Simulation summary

According to B1WC, AlIn4P4As (#119) has a calculated smallest direct gap of 1.489 eV.
According to HSE06, MgAu2SiS3Se (#8) has a calculated VBM–CBM gap of 1.9 eV.
According to PET-OMat-S (machine-learned potential), W5V4 (#139) has a compression modulus of 240 GPa.
According to PBEsol, HgB4O7 (#63) has an average electron effective mass of 0.77 m_e.
At the r2SCAN level, Al6Ag5 (#71) shows an optical reflectance for 589 nm light of 74.68 %, a n at 589 nm of 2.023, an absorption index k at 589 nm of 4.777, a n at 193 nm of 0.810 and an absorption index k at 193 nm of 1.496.
At the HSE06 level, Zr3PtS6Se2 (#166) (+0.8% uniaxial strain parallel to [0001]) shows a unit-cell edge length a of 7.486 Å, a length of lattice vector c of 17.38 Å, a D_calc of 4.837 g/cm³, an average nearest-neighbor distance ⟨d_NN⟩ of 2.503 Å, a shortest bond length from Se to its first coordination sphere of 2.680 Å and a maximum first-shell bond length around selenium of 2.680 Å.
At the optPBE-vdW level, 6H hexagonal perovskite Ta2SrBa3O9 (under 9 GPa) shows a volume of 16 Å³/atom. Experiment gives Ta2SrBa3O9 (P63/m) at ambient pressure a volume of 16.35 Å³/atom (diffraction).
According to HSE06+D3, C3H9BrSn (#11) has a calculated VBM–CBM gap of 5.7 eV.
At the PET-OMat-S+D3(BJ) (machine-learned potential) level, HgF (#139) (under 1 GPa) (remark: without LO-TO splitting) shows a highest phonon wavenumber at q = 0 (without LO–TO splitting) of 322 cm-1.
At the r²SCAN+D3(BJ) level, C16H8F6O6S2 (#2) (remark: doubtful) shows a direction-averaged hole mass m_h (harmonic mean) of 3.080 m_e.
According to r2SCAN, HfLi4S4 (#121) has an elastic stiffness c13 of 17.20 GPa, an elastic stiffness c33 of 32.03 GPa, an elastic stiffness c44 of 12.80 GPa, a ν (Hill average) of 0.265, a speed of sound (longitudinal, polycrystalline) of 4.053 km/s and a polycrystalline transverse sound velocity of 2.293 km/s.
At the r2SCAN level, hexagonal Laves phase Co3Mn2Ge (#194) shows a volume of 13 Å³/atom.
At the PBEsol level, HfWO4 (C2/m) shows an E_f of -2.6 eV/atom.
At the r2SCAN level, Ga3Hf2 (#63) shows a density of states within about 0.2 eV of the Fermi energy of 0.373 states/eV per atom.
According to HSE06, Zn3MgS3Te (#156) ([0001], [1-100] shear strain component = +4.5%) has a calculated VBM–CBM gap of 1.3 eV.
At the PBEsol level, CoTaSi (#63) shows a polycrystalline transverse sound velocity of 3.569 km/s and a Debye characteristic temperature from elastic data of 502.1 K.